Simulation summary

[PET-OMat-S (machine-learned potential)] MnFePtNi5 (space group Pmm2): bulk modulus K = 171 GPa
[SevenNet-l3i5 (machine-learned potential)] low clinoenstatite magnesium metasilicate: atomic volume = 10.8 Å³ per atom [experiment: volume = 10.45 Å³/atom (diffraction)]
[RPBE] Ag3Cu9Sn4 (space group No. 6): atomic volume = 16.6 Å³ per atom
[PET-OMat-S (machine-learned potential)] Ba3PBi (space group No. 187): frequency of the lowest Γ-point optical mode (negative values denote imaginary frequencies) = 14.47 cm⁻¹
[PET-OMat-S (machine-learned potential)] V2WTa (space group No. 225): longitudinal wave velocity of the polycrystalline aggregate = 4.339 km/s, polycrystalline transverse sound velocity = 1.511 km/s, Debye temperature derived from elastic moduli = 206.3 K
[DFT (LDA)] CoNi2Si6 (space group I4/mmm): electronic density of states near the Fermi level (within about 0.2 eV) = 0.171 states/eV per atom
[DFT-PBEsol] barium boride (BaB6) (space group No. 221), -3.6% biaxial strain in the (110) plane, other dimensions held (remark: doubtful; without LO-TO splitting): highest-frequency Γ mode without LO–TO splitting = 1258 cm⁻¹
[rev-vdW-DF2] WMoS2Te2 (space group No. 8), +0.75% biaxial strain in the (100) plane: calculated Eg (direct) = 1.034 eV
[RPBE] Sn3S2 (space group P21/m) (remark: doubtful: it includes the strain energy of another functional's geometry): formation energy = -0.12 eV/atom
[DFT-PBE] TiW2NbC4 (space group No. 25): calculated band gap = 0.00 eV
[SevenNet-0 (machine-learned potential)] KScCuO3 (space group No. 44): frequency of the lowest Γ-point optical mode (negative values denote imaginary frequencies) = -267.8 cm⁻¹
[revPBE] rutile TiO2 (space group P42/mnm), -1% uniaxial strain along [100]: E(ε) − E(0) = 0.451 meV/atom, uniaxial normal stress (compression negative) = -1.314 GPa
[optB88-vdW] Mg2ZnO3 (space group P-3m1), -1% biaxial strain in the (11-20) plane: mh* (harmonic average over directions) = 1.129 mₑ, E(ε) − E(0) = 2.012 meV/atom, mean biaxial stress (tension positive) = -3.323 GPa
[PET-MAD-S 1.6 (machine-learned potential)] PbSi3C2Ge2 (space group No. 156): bulk modulus K = 88 GPa
[hybrid DFT (HSE06)] WMoS4, isolated sheet, +4% biaxial strain in its plane: calculated Eg (direct) = 1.884 eV
[r2SCAN+D3(BJ)] HgZn2S2Se (space group No. 156) (remark: doubtful: it includes the strain energy of another functional's geometry): formation energy = -0.70 eV/atom